Simulation summary

ordered Ga0.25Al0.75N [Cm, monoclinic] by SCAN → effective mass of electrons 0.28 m0
ordered Sc0.6Al0.4N [R-3m, rhombohedral], +1.5% [11-20] uniaxial strain by r²SCAN → computed lowest direct bandgap 1.982 eV
Li2ScTa [Pmm2, orthorhombic], -0.75% [100] uniaxial strain by PBE (remark: doubtful: the average over energy may be far from the value at the Fermi level itself, and can even change the other way) → electronic DOS in a window of about ±0.2 eV centered on the Fermi energy 0.740 states/eV per atom
TaCo3 [R-3m], +1.5% uniaxial strain along [0001] by EAM (force field) → volume 12 Å^3/atom; vs lab value: unstrained TaCo3 (R-3m): volume = 12.21 Å³/atom (diffraction)
TiTa2NbN4 [R3m], at 4 GPa by r²SCAN → electronic DOS in a window of about ±0.2 eV centered on the Fermi energy 0.412 states/eV per atom
TiTaSi4 [F222, orthorhombic], biaxial ε∥ = -1%, (010) plane by PET-OMat-S (machine-learned potential) → elastic strain energy 3.956 meV per atom, average in-plane normal stress (+ tensile, − compressive) -4.476 GPa
ordered Sn0.125Si0.875 [P-4m2, tetragonal], in the GeSi7 lattice by PBEsol → K0 104 GPa
CdCu5O6 [P3m1] by PBE → volume 12 Å^3/atom
ordered Nb0.25Ta0.75Ge [Pmmm, orthorhombic] by PBE → ΔHf -0.1 eV per atom
NbWO5 [I4mm, tetragonal], pressurized to 8 GPa by TPSS → electronic DOS in a window of about ±0.2 eV centered on the Fermi energy 0.257 states/eV per atom
α-Cs3Sb2Cl9 [P321], at 4 GPa by PBEsol → harmonic average of the effective mass of holes over crystal directions 0.879 m0
Pt4SSe4Te3 [Pm] by PBE+D3(BJ) (remark: doubtful) → electronic DOS in a window of about ±0.4 eV centered on the Fermi energy 0.311 states/eV per atom